Computed values

## FeGaI₆ [Cm], pressurized to 2 GPa
rev-vdW-DF2 results
V/N: 35.1 Å³/atom

## TiMnAu6 [C2/m]
HSEsol results
V/N: 16.6 Å³/atom

## ZnGa2Se4 [R3m]
optB88-vdW results
V/N: 24.7 Å³/atom

## Cr₂P₂O₇ [P2₁/c]
DFT (r2SCAN) results
V/N: 11.5 Å³/atom
experimental value: Cr2P2O7 (C2/c): volume = 11.83 Å³/atom (140 K, diffraction)

## SnGe₂SiSe₈ [P4̄]
hybrid DFT (HSE06) results
V/N: 29.2 Å³/atom

## TiZr₃C₃ [R3m]
DFT (PBEsol) results
V/N: 13.9 Å³/atom

## NaVBr6 [F-43m]
PET-OMat-S (machine-learned potential) results
V/N: 34.0 Å³/atom

## Ta3Nb4Rh6 [R-3m]
DFT (PBEsol) results
V/N: 15.8 Å³/atom

## CdLa₅S₈ [I4̄]
DFT (PBEsol) results
V/N: 22.7 Å³/atom

## Ta3NbMo2 [I4/mmm], I4/mmm order with 67% unlike pairs
TM results
V/N: 17.0 Å³/atom

## paraelectric BaAl₂O₄, (0001) plane strained biaxially by +1.2%
DFT (PBEsol) results
V/N: 15.1 Å³/atom
experimental value: unstrained BaAl2O4 (P6322): volume = 14.88 Å³/atom (diffraction)

## corundum-type Mg₄Ta₂O₉, pressurized to 6 GPa
DFT (r2SCAN) results
V/N: 10.4 Å³/atom
experimental value: Mg4Ta2O9 (P-3c1) at ambient pressure: volume = 10.82 Å³/atom (diffraction)

## RuCu₂Al₃ [P3̄m1]
DFT (r2SCAN) results
V/N: 13.0 Å³/atom

## NbW₃Se₇Te [P3m1]
GFN1-xTB (tight binding) results
V/N: 18.4 Å³/atom

## Lu₂PN₂ [I4/mmm]
hybrid DFT (HSE06) results
V/N: 15.8 Å³/atom

## AgGaSO [Pc], P1 ordering, 50% unlike pairs
SevenNet-0 (machine-learned potential) results
V/N: 17.7 Å³/atom